NbTe4 (niobium tetratelluride) [P4/mcc] by DFT (PBE) => elastic constant C44 12.35 GPa
SnO2 (tin dioxide) [P3_221] by r2SCAN meta-GGA => formation energy -1.5 eV per atom [expt.: SnO2 (rutile, P42/mnm): formation enthalpy = -138.8 kcal/mol]
Ba2ZrTiSe6 [P-3m1], at 4.5 GPa by DFT (PBEsol) => volume 24 Å³ per atom
Ni-Fe compound Ni3Fe [P-6m2] by DFT (PBE) => volume 11 Å³ per atom [expt.: Ni3Fe (Pm-3m): volume = 11.14 Å³/atom (diffraction)]
MgSnO3 [C2/m] by MACE-MPA-0 (machine-learned potential) => formation energy -2.2 eV per atom
Fe-Co-Ni compound Fe2Co3Ni3 [P4mm], (110)-plane biaxial strain: +1.5% by DFT (PBEsol) => density of states within about 0.2 eV of the Fermi level 0.830 states/eV per atom, spin polarisation near the Fermi level -57.80 %, largest spin moment on one atom 2.700 μB, energy relative to the unstrained cell 6.087 meV/atom, mean in-plane stress, positive in tension 6.184 GPa
Sr2Ca2As2O [Cmm2], -2% biaxial strain in the (100) plane by rev-vdW-DF2 => hole mass (harmonic mean over directions) 0.451 m_e
scandium yttrium aluminum arsenide ScYAl2As4 [I4/mmm] by SevenNet-0 (machine-learned potential) (remark: without LO-TO splitting) => highest zone-center phonon frequency 220 cm⁻¹
Ag-Cu-Sn compound Ag11CuSn4 [Pmm2], (001)-plane biaxial strain: +2.4% by PET-MAD-S 1.6 (machine-learned potential) => energy relative to the unstrained cell 5.486 meV/atom, mean in-plane stress, positive in tension 1.867 GPa
In2GaAlSe6 [P-6m2] by DFT (PBEsol) => formation energy -0.5 eV per atom
δ-titanium hydride, uniaxial [111] strain of +2.4% by WC => density of states within about 0.2 eV of the Fermi level 0.508 states/eV per atom, mean Fermi velocity 1.923 10⁵ m/s
strontium hafnium zirconium oxide Sr2HfZrO6 [Fm-3m] by revPBE => calculated band gap 3.5 eV
Sn4C3Ge [P3m1], -0.75% biaxial strain in the (11-20) plane by DFT-LDA => volume 18 Å³ per atom
barium strontium niobium oxide Ba3SrNb2O9 [P6_3/mmc], uniaxial [1-100] strain of +1.5% by HSE06@PBE => calculated smallest direct gap 5.309 eV
alpha-Bi2SeO5, uniaxial [001] strain of +1.5% by PBE+D3(BJ) => calculated smallest direct gap 2.890 eV
potassium sodium silver selenide K2Na3Ag3Se4 [Cm], (001)-plane biaxial strain: -1% by DFT (PBE) (remark: doubtful) => hole mass (harmonic mean over directions) 0.863 m_e
yttrium scandium indium nitride Y2ScInN4 [Cccm] by PET-OMat-S+D3(BJ) (machine-learned potential) => formation energy -1.4 eV per atom
Cu2ZnSnS4 [I-4], +4.5% uniaxial strain along [100], other dimensions held by revPBE+D3(BJ) => energy relative to the unstrained cell 11.49 meV/atom, uniaxial stress, positive in tension 4.004 GPa
barium boride Ba3B [P6_3/mcm] by PET-OMat-S (machine-learned potential) (remark: doubtful: it includes the strain energy of another functional's geometry) => formation energy 0.4 eV per atom
W2SSe3 [P-6m2] by PBE+D3(BJ) => formation energy -0.6 eV per atom
yttrium indium nitride YIn2N3 [P-3m1], lattice fixed to that of YSc2N3 by r2SCAN meta-GGA => shear modulus (Hill average) 120.2 GPa, Young's modulus (Hill average) 308.0 GPa, elastic constant C11 418.2 GPa, elastic constant C12 158.4 GPa, elastic constant C13 138.1 GPa
NaLiSO [P3m1] by r2SCAN0 => calculated smallest direct gap 2.399 eV
Se [C2/m] by DFT (PBEsol) => mean Fermi velocity 5.963 10⁵ m/s
spinel GeFe2O4 by MACE-MPA-0 (machine-learned potential) => volume 11 Å³ per atom [expt.: volume = 10.63 Å³/atom (diffraction)]
L10 PdZn, [100] axis strained by +2%, remaining dimensions unchanged by PW91 => density of states within about 0.2 eV of the Fermi level 0.220 states/eV per atom, mean Fermi velocity 11.01 10⁵ m/s, energy relative to the unstrained cell 3.366 meV/atom, uniaxial stress, positive in tension 3.833 GPa
Ti-W compound TiW [Pm-3m] by DFT (PBE) => volume 16 Å³ per atom
hafnium niobium titanium silicide HfNbTi2Si4 [Pmmm], under an applied pressure of 7.5 GPa by DFT (PBEsol) => volume 15 Å³ per atom
sodium lead oxide Na5Pb2O6 [P-31m] by DFT (PBE) => density 4.873 g/cm³, mean distance to the nearest neighbour 2.205 Å, lattice constant a 6.152 Å, lattice constant c 6.502 Å, mean distance from the Na site to its first shell of neighbours 2.217 Å
MgGeC2N4 [C2/m] by PET-OMAD-S (machine-learned potential) (remark: without LO-TO splitting) => highest zone-center phonon frequency 2021 cm⁻¹
M'-type lutetium tantalate by DFT (PBE) => calculated smallest direct gap 4.405 eV
PbHg4S5 [Imm2], +2% biaxial strain in the (100) plane by DFT (PBE) => longest distance from S to its first shell of neighbours 2.944 Å, strain normal to the (100) plane -1.986 %
hafnium titanium vanadium nitride Hf2TiVN4 [Cmmm], (001) in-plane biaxial strain of +2%, no out-of-plane cell relaxation by DFT (PBEsol) => mean distance to the nearest neighbour 2.199 Å, shortest distance from Hf to its first shell of neighbours 2.200 Å, longest distance from Hf to its first shell of neighbours 2.217 Å